First-principles data

lithium bromide in P6₃mc, cell parameters taken from LiCl | DFT-PBE | calculated Eg^dir 5.267 eV [experimental value: unstrained LiBr (rock salt, Fm-3m): band gap 7.6 eV (mostly low-temperature values)]
2H-SnS2 in P-3m1, +3% biaxial strain in the (0001) plane, other dimensions held | PBEsol+D3(BJ) | calculated VBM–CBM gap 0.59 eV [experimental value: SnS2 (P-3m1): band gap 2.2 eV (n-type)]
ReNb₃S₄Se₄ in P3m1, 4 GPa | PBE+D3(BJ) | D(E) averaged from about 0.4 eV below to about 0.4 eV above EF 0.679 states/eV per atom | spin polarization near the Fermi level 3.42 % | maximum local spin moment 0.287 μB
FeRuAl₂O₆ in R3, biaxial ε∥ = +0.75%, (0001) plane | DFT-PBEsol (remark: doubtful) | atomic volume 9.4 Å3/atom
lead zirconate in Amm2, (010) plane strained biaxially by +1.6%, remaining dimensions unchanged | DFT (LDA) | CBM effective mass 0.34 m0
SnGe in Imm2, biaxial ε∥ = +0.5%, (001) plane | DFT-PBE | atomic volume 30.0 Å3/atom
TaZrSi₂ in Pmc2₁ | PBE+rVV10L | D(E) averaged from about 0.2 eV below to about 0.2 eV above EF 0.418 states/eV per atom
Al₂GaSb₃ in P3m1 | PET-OMAD-S (machine-learned potential) | atomic volume 28.9 Å3/atom
rock-salt lanthanum phosphide | AM05 (remark: doubtful) | D(E) averaged from about 0.2 eV below to about 0.2 eV above EF 0.119 states/eV per atom
ditantalum boride in I4/mcm | DFT-PBEsol | atomic volume 13.4 Å3/atom [experimental value: volume 13.56 Å³/atom (diffraction)]
RbLi2FeO3 in Cmcm | PBE+U | maximum local spin moment 4.100 μB
gallium nitride in P-6m2 | DFT (LDA) (remark: doubtful: it relaxed to a cell whose proportions differ from the given one's by over 8%) | lowest zone-center optical phonon frequency (negative if imaginary) -224.8 cm-1